Crystal & Space group & Method & C33 [GPa] & C44 [GPa] & C66 [GPa] & measured \\
\hline
perovskite KMgF3 & Pm-3m & MS2 & 146 & 49.3 & 49.3 & C44 = 50 GPa (298 K, ultrasonic pulse superposition) \\
wurtzite aluminum nitride & P63mc & vdW-DF2 & 368 & 117 & 133 & C33 = 395 GPa (hexagonal, single crystal, 298 K), C44 = 125 GPa, C66 = 135 GPa (wurtzite, 300 K, obtained as (C11-C12)/2) \\
rhombohedral Tl3AsSe3 (thallium arsenic selenide) & R3m & r²SCANh & 24.2 & 6.3 & 5.8 & C33 = 37.2 GPa (acoustic velocity), C44 = 8.15 GPa (acoustic velocity) \\
hcp Re & P63/mmc & r²SCAN+D3 & 728 & 162 & 182 & C33 = 682.7 GPa (single crystal, 298 K, adiabatic), C44 = 161 GPa (hcp), C66 = 171.4 GPa (hexagonal, single crystal, 298 K) \\